{"formula": "tetragonal germanium dioxide", "xc": "PBE", "lattice constant a [Å]": 4.480, "lattice constant c [Å]": 2.905, "density [g/cm³]": 5.959, "mean distance to the nearest neighbour [Å]": 1.898, "shortest distance between two atoms [Å]": 1.898, "experiment": "a = 4.396 Å (298 K, X-ray powder diffraction), density 6.279 g/cm³ (rutile structure, 298 K)"}
{"formula": "BiTeF", "sg": "P63mc", "xc": "r2SCAN+D3(BJ)", "lattice constant a [Å]": 4.161, "lattice constant c [Å]": 10.80}
{"formula": "GeSi2O6", "sg": "C2", "case": "point defect N_O (site 2 of 3), 4.17% N-doped", "xc": "PBEsol", "lattice constant a [Å]": 8.709, "lattice constant b [Å]": 4.923, "lattice constant c [Å]": 5.511, "mean distance from the doped site to its 2 nearest neighbours [Å]": 1.768, "change in volume per atom [%]": 0.327}
{"formula": "ordered In2Te2.5S0.5", "sg": "Cm", "xc": "r2SCAN", "lattice constant a [Å]": 7.678, "lattice constant b [Å]": 13.04, "lattice constant c [Å]": 7.653}